Calculated properties

orthorhombic TiV<sub>5</sub>(100) slab (space group Cmmm), thickness t = 6.5 Å | r2SCAN | density of states within about 0.2 eV of the Fermi energy 1.609 states/eV per atom
RuTi<sub>3</sub>Zn<sub>2</sub>, thin (101)-oriented layer, approximately 9 Å thick, {310} in cubic notation, with hafnium replacing the outermost titanium | HSE06 | calculated E<sub>gap</sub> 0.00 eV
BeCN2 (space group I-4m2), (100) surface, 8.9 Å film | r2SCAN+rVV10 | E<sub>vac</sub> − E<sub>CBM</sub> 1.92 eV
orthorhombic CoGa<sub>2</sub> (space group Fddd) | MACE-MPA-0 (machine-learned potential) | minimum optical phonon frequency ω<sub>min</sub> at the Γ point (imaginary modes negative) 67.19 cm-1
tetragonal Al<sub>4</sub>PtRu<sub>3</sub> (space group P4/mmm) | PET-OMat-S (machine-learned potential) | average volume per atom 13.8 Å³/atom
orthorhombic TaTi<sub>3</sub>(100) slab (space group Imm2), thickness t = 4.2 Å | r2SCAN | work function φ 3.50 eV
tetragonal BiFeO<sub>4</sub>(110) slab (space group I4<sub>1</sub>md), thickness t = 9.7 Å | PBEsol | γ<sub>surf</sub> 0.49 J/m2
rhombohedral Al<sub>2</sub>Nb<sub>2</sub>Ti<sub>3</sub> (space group R-3m), neutral niobium vacancy (VNb), periodic cell with 28 atoms | OFR2 | density of states within about 0.4 eV of the Fermi energy 1.018 states/eV per atom
tetragonal V<sub>8</sub>W(101) slab (space group I4/mmm), thickness t = 8.5 Å | PBEsol | work function φ 3.97 eV
monoclinic BaN<sub>6</sub> (space group P2<sub>1</sub>/m) | HSE06 | cell parameter a 5.477 Å | b lattice parameter 4.402 Å | lattice parameter c 9.704 Å | crystal density 3.182 g/cm3 | average distance from each atom to its closest neighbor 1.411 Å | lattice angle β of the conventional cell 99.11 °; vs observed: a = 5.448, b = 4.399, c = 9.613 Å (single crystal, single-crystal X-ray diffraction, on the paper's own axes), density = 3.22 g/cm³
orthorhombic Cd<sub>2</sub>MgO<sub>3</sub> (space group Cmc2<sub>1</sub>) | r2SCAN | ΔH<sub>f</sub> -1.77 eV/atom
tetragonal Co<sub>2</sub>Fe<sub>3</sub> (space group P4/mmm) | MEAM (force field) | average volume per atom 11.7 Å³/atom
cubic Ca<sub>2</sub>H<sub>6</sub>Ru(111) slab (space group Fm-3m), thickness t = 16.4 Å | r2SCAN | calculated smallest valence-to-conduction band gap at the same k-point 2.797 eV
tetragonal NiRhSi<sub>2</sub> (space group P4mm), platinum on the nickel site (PtNi), on 1 of 8 sublattice sites | optB88-vdW | density of states within about 0.4 eV of the Fermi energy 0.367 states/eV per atom
monoclinic MoS<sub>2</sub>Te<sub>2</sub>W (space group Pm), 2D sheet, 2 ML | TM | calculated smallest valence-to-conduction band gap at the same k-point 1.090 eV
cubic Cl<sub>6</sub>LiLuRb<sub>2</sub> (space group Fm-3m), oxygen on the chlorine site (OCl), on 1 of 24 sublattice sites | r2SCAN+D3(BJ) | total spin moment m<sub>s</sub> of the cell 1 μ_B | highest spin magnetic moment among all atomic sites 0.812 μ_B